Q: What does r2SCAN give for Zr₂V₂C₃N (R3̄m, #166) (with the lattice vectors of Ti₂V₂C₃N)?
A: The mean distance to the nearest neighbour is 2.088 Å and the mean distance from the Zr site to its 6 nearest neighbours is 2.180 Å.

Q: What does PBEsol give for WCu₃ (I4/mmm, #139)?
A: The reflectance at 589 nm is 51.47 %, the refractive index at 589 nm is 3.205, the extinction coefficient at 589 nm is 2.956, the refractive index at 193 nm is 1.971 and the extinction coefficient at 193 nm is 1.783.

Task: estimate the HSE06 result for CuGaTeS (Cc) (+2% biaxial strain in the (001) plane, other dimensions held).
Answer: theoretical smallest direct gap 1.525 eV and mean in-plane stress, positive in tension 2.445 GPa

Task: estimate the HSEsol result for MgZr₂Pt₄Zn (R3m, #160) (ordered R3m structure with 25% unlike-atom pairs).
Answer: theoretical band gap 0.00 eV

Task: estimate the PBEsol result for Cu₂Cr₃VS₈ (R3̄m, #166).
Answer: density of states within about 0.4 eV of the Fermi level 0.501 states/eV per atom, spin polarisation near the Fermi level 76.37 %, shear modulus (Hill average) 36.49 GPa, Young's modulus (Hill average) 98.14 GPa, elastic constant C11 164.2 GPa and elastic constant C12 83.89 GPa

Q: What does Hartree-Fock give for K2CdGeSe3S (P2) (remark: doubtful: it includes the strain energy of another functional's geometry)?
A: The energy relative to the Cm order is 1.284 meV/atom.

Task: estimate the r2SCAN result for Ni₆CuAgGa₄ (I4/mmm, #139).
Answer: elastic constant C33 180.8 GPa, elastic constant C44 101.1 GPa, Poisson's ratio (Hill average) 0.378, longitudinal speed of sound in a polycrystal 5.006 km/s, transverse speed of sound in a polycrystal 2.221 km/s and elastic Debye temperature 325.3 K

Q: What does SOGGA give for Ba2FeO5 (I4mm) (spins up-up-down)?
A: The magnetic moment is 0.08 μB per atom.

Q: What does vdW-DF2 give for AlB2-type chromium diboride (biaxial ε_∥ = -1%, (0001) plane)?
A: The volume is 7.8 Å³ per atom.
Measurements on unstrained CrB2 (P6/mmm) find a volume of 7.82 Å³/atom (diffraction).

Q: What does HSE06 give for Li₂BaCrO₄ (I4̄2m, #121) (with the lattice vectors of Li₂SrCrO₄)?
A: The mean distance to the nearest neighbour is 1.919 Å and the mean distance from the Ba site to its 8 nearest neighbours is 2.636 Å.

Task: estimate the PET-OMAD-S (machine-learned potential) result for orthorhombic beryllium silicon nitride (+1.5% biaxial (001) strain at constant perpendicular cell length).
Answer: energy relative to the unstrained cell 6.719 meV/atom and mean in-plane stress, positive in tension 8.332 GPa

Task: estimate the evGW0@PBEsol result for Ga₂B₃N₅ (Cm, #8) (biaxial ε_∥ = +1.5%, (010) plane).
Answer: theoretical band gap 3.96 eV

Task: estimate the PBEsol result for Hf₄FeCu₃ (Pmmm, #47) (biaxial ε_∥ = +1.6%, (001) plane).
Answer: volume 16.2 Å³ per atom

Q: What does HSE06+D3 give for selenium trioxide (SeO₃) (Cmcm, #63) (P = 4 GPa) (remark: doubtful)?
A: The hole mass (harmonic mean over directions) is 2.293 m_e.

Q: What does PET-MAD-S 1.6 (machine-learned potential) give for Sc₂InS (R3̄m, #166) (uniaxial [11̄00] strain of -1.5%)?
A: The volume is 20.7 Å³ per atom.

Q: What does mBEEF give for TiCo₂Sn (P4/mmm, #123) (biaxial ε_∥ = +1%, (001) plane)?
A: The magnetic moment is 0.52 μB per atom.
Experimentally, unstrained TiCo2Sn (Fm-3m) has a saturation moment per atom of 0.49 μB.

Task: estimate the PBEsol result for gamma-titanium aluminide (ε = +1% along [001], all other strain components zero).
Answer: theoretical band gap 0.00 eV
In experiments on unstrained TiAl (phase not stated), the band gap is 0 eV (metallic, no gap).

Q: What does LDA give for LiH₃O₂ (C2/m, #12)?
A: The electron effective mass is 0.53 electron masses.

Task: estimate the r2SCAN result for BaYPdNiO₅ (P4mm, #99) (P = 7.5 GPa).
Answer: lattice constant a 3.874 Å, lattice constant c 7.333 Å, density 7.113 g/cm³, mean distance to the nearest neighbour 2.071 Å, shortest distance from Ba to its first shell of neighbours 2.741 Å and longest distance from Ba to its first shell of neighbours 2.928 Å

Task: estimate the SCAN+rVV10 result for Ti₄TaAl₅ (P4/mmm, #123) (biaxial ε_∥ = +0.8%, (001) plane).
Answer: density of states within about 0.2 eV of the Fermi level 0.709 states/eV per atom

Q: What does PET-MAD-S 1.6 (machine-learned potential) give for Si2GeC3 (Cm) (+0.8% biaxial strain in the (100) plane)?
A: The volume is 11.0 Å³ per atom.

Q: What does HSE06 give for FeMnSe₃ (Cmc2₁, #36)?
A: The magnetic moment is 0.75 μB per atom.

Task: estimate the PBEsol+DMFT result for V₃Si₅C₈ (P3m1, #156).
Answer: theoretical band gap 0.00 eV

Task: estimate the EAM (force field) result for Ti₃MoCu₃ (R3m, #160).
Answer: bulk modulus 109 GPa

Q: What does r2SCAN give for Mo5Ge (Cmmm)?
A: The formation energy is 0.05 eV per atom.

Q: What does rSCAN give for Mn₂AlGaN (P4/mmm, #123)?
A: The density of states within about 0.2 eV of the Fermi level is 0.564 states/eV per atom, the spin polarisation near the Fermi level is -18.00 % and the largest spin moment on one atom is 3.015 μB.

Task: estimate the PET-MAD-S 1.6 (machine-learned potential) result for La9Co2NiBi3 (P-3m1) (+2.4% uniaxial strain along [1-100]).
Answer: volume 30.5 Å³ per atom

Task: estimate the PBEsol result for Nb2CSb MAX phase (P63/mmc).
Answer: elastic constant C33 284.2 GPa, elastic constant C44 116.5 GPa, Poisson's ratio (Hill average) 0.313, longitudinal speed of sound in a polycrystal 5.903 km/s, transverse speed of sound in a polycrystal 3.082 km/s and elastic Debye temperature 411.6 K

Task: estimate the PET-OMat-S (machine-learned potential) result for Mn2SiGe (P21).
Answer: lowest optical phonon at the zone centre (negative if imaginary) 136.9 cm⁻¹

Q: What does PBEsol give for PtHgF6 (R-3) (+1.6% uniaxial strain along [0001])?
A: The energy relative to the unstrained cell is 0.272 meV/atom and the uniaxial stress, positive in tension is 0.415 GPa.

Task: estimate the PBEsol result for Sr₁₀N₄SeS₃ (P1, #1).
Answer: electron effective mass 0.27 electron masses

Task: estimate the SevenNet-l3i5 (machine-learned potential) result for SrNiSi₂ (Cmcm, #63).
Answer: volume 18.5 Å³ per atom